With r²SCAN+rVV10, we obtain for zinc phosphorus trisulfide in C2/m a volume of 19.8 Å³/atom. Calculations on NbOBrCl in C2 with r²SCAN+rVV10 yield a volume of 21.4 Å³/atom. Calculations on LiSrAs in Pnma with optB86b-vdW yield a volume of 22.8 Å³/atom. Measurements on it find a volume of 23.13 Å³/atom (295 K, diffraction). Calculations on Bi3Te2Cl5 in P3 with r²SCAN+rVV10 yield a volume of 33.6 Å³/atom. Calculations on Ca4Cu3H12 in Im-3m with GGA-PBEsol yield a volume of 9.3 Å³/atom. Calculations on BiAuTe in Pca21 with r²SCAN yield a volume of 30.3 Å³/atom. Calculations on ordered Tc3SnSb1.5As4.5 in C2 with r²SCAN+rVV10 yield a volume of 18.0 Å³/atom. With HSE, we obtain for Li8HfO6 in R-3 a volume of 8.7 Å³/atom. With r²SCAN, we obtain for LiLu(CN2)2 in C2/m a volume of 12.2 Å³/atom. With r²SCAN, we obtain for doubly ordered perovskite NaLaMgWO6 in P2_1 a volume of 12.0 Å³/atom. In experiments on NaLaMgWO6 (C2/m), the volume is 12.05 Å³/atom (diffraction). With r²SCAN+rVV10, we obtain for KAg2PS4 in I-42m a volume of 22.1 Å³/atom. In experiments on it, the volume is 22.56 Å³/atom (diffraction). With GGA-PBEsol, we obtain for ZnCl2 in P3121 a volume of 25.6 Å³/atom. Measurements on ZnCl2 (P21/c) find a volume of 25.33 Å³/atom (diffraction). With r²SCAN, we obtain for molybdenum diphosphide in C2/m a volume of 14.6 Å³/atom. With r²SCAN+rVV10, we obtain for MgIrAs in Pnma a volume of 16.2 Å³/atom. With r²SCAN+D4, we obtain for BrF3 in P212121 a volume of 16.8 Å³/atom. Experimentally, BrF3 (Cmc21) has a volume of 16.07 Å³/atom (diffraction). With r²SCAN, we obtain for In2Ga4O9 in P6_3/mcm a volume of 11.0 Å³/atom.